DFT results

LaAlBr6 [Fm-3m] by r2SCAN → E_f -1.71 eV per atom
PtAl4Si [P4/mmm] by PBEsol → E_f -0.46 eV per atom
AgAlTe2 [Pmn2_1] by PBEsol → mean density of states in a window of roughly ±0.2 eV centred on EF 0.029 states/eV per atom, VRH shear modulus G 15.36 GPa, E_VRH 41.36 GPa, Poisson's ratio (Voigt–Reuss–Hill average) 0.346, vL (polycrystal) 3.488 km s⁻¹, transverse sound velocity vt of the polycrystalline aggregate 1.691 km s⁻¹
ordered Mg0.75Cd0.25O [P3m1], cell parameters taken from Mg3ZnO4 by PBEsol → calculated minimum direct energy gap 1.231 eV
InSb3Se2Te4 [R3m] by r²SCAN+D3(BJ) → calculated minimum direct energy gap 0.311 eV
Hf4SiC2As [P-6m2], cell parameters taken from Ti4SiC2As by vdW-DF2 → mean density of states in a window of roughly ±0.2 eV centred on EF 0.342 states/eV per atom
Hg3Te2Cl2 [I213] by AM05 → calculated band gap 1.95 eV; vs expt.: band gap 2.6 eV
Co5Al4Si [P4/mmm] by PBEsol → mean density of states in a window of roughly ±0.2 eV centred on EF 0.547 states/eV per atom, spin polarization near the Fermi level 20.36 %, VRH shear modulus G 105.5 GPa, E_VRH 269.2 GPa, second-order elastic constant C11 309.1 GPa, second-order elastic constant C12 139.5 GPa
ordered Hg0.2Cd0.8S0.4Se0.6 [R3m] by PBEsol → second-order elastic constant C33 87.05 GPa, second-order elastic constant C44 13.54 GPa, Poisson's ratio (Voigt–Reuss–Hill average) 0.368, vL (polycrystal) 3.600 km s⁻¹, transverse sound velocity vt of the polycrystalline aggregate 1.645 km s⁻¹, elastic Debye temperature θD 184.4 K
Mn4CP [I422] by r2SCAN → volumetric mass density 6.582 g/cc, average nearest-neighbour interatomic distance 2.298 angstrom, unit-cell parameter a 5.421 angstrom, c 4.511 angstrom, average distance from the P site to its 10 nearest neighbors 2.307 angstrom
ordered YSc0.5Al0.5N2 [Pmmm] by PBEsol → lowest q = 0 optical phonon frequency ν_opt (minus sign if imaginary) -292.3 cm⁻¹
M'-YTaO4, (100) in-plane biaxial strain of -1% by HSE06+BSE (remark: doubtful: the result may have an error that comes from the set-up or the analysis) → energy of the first bright exciton 5.464 eV
CaAl2SnO6 [R3] by r²SCAN+D3(BJ) → me* 0.42 mₑ
YAuSi [P6_3mc] by PBEsol (remark: without LO-TO splitting) → highest Γ-point phonon frequency 318 cm⁻¹
Hf3SiO8 [I-42m], cell parameters taken from Hf3GeO8 by PET-OMAD-S (machine-learned potential) → lowest q = 0 optical phonon frequency ν_opt (minus sign if imaginary) 85.65 cm⁻¹
Cu3Ag [P-6m2] by r2SCAN → E_f 0.12 eV per atom
ZrSn2S2Se4 [C2/m] by rVV10 → VRH shear modulus G 15.77 GPa, E_VRH 40.83 GPa, Poisson's ratio (Voigt–Reuss–Hill average) 0.294
Pb3ZnSe3Te [R3m] by HSE06 → E_f -0.50 eV per atom
Ti6Mn3TlSn2 [Cmmm] by HSE06 → E_f 0.19 eV per atom
BaTaNbO6 [Cm], +1.5% [001] uniaxial strain, lateral dimensions fixed by PBEsol → total energy per atom referenced to zero strain 1.393 meV atom⁻¹, uniaxial tensile stress (negative in compression) 1.866 GPa
ZnAl2SnN4 [I-4] by r2SCAN → unit-cell parameter a 4.572 angstrom, c 9.040 angstrom, volumetric mass density 5.168 g/cc, average nearest-neighbour interatomic distance 1.932 angstrom
trigonal BaSi2 [P-3m1], (0001) in-plane biaxial strain of -1.5% by HSEsol → mean density of states in a window of roughly ±0.2 eV centred on EF 0.218 states/eV per atom, Fermi-surface average of vF 6.283 10⁵ m/s, total energy per atom referenced to zero strain 5.588 meV atom⁻¹, half-trace of the in-plane stress tensor (compression negative) -2.439 GPa
IrSF [P3m1], under 2 GPa by r²SCAN+D3(BJ) (remark: without LO-TO splitting) → highest Γ-point phonon frequency 479 cm⁻¹
CuGaTeS [Cc] by PET-MAD-S 1.6 (machine-learned potential) → E_f -0.51 eV per atom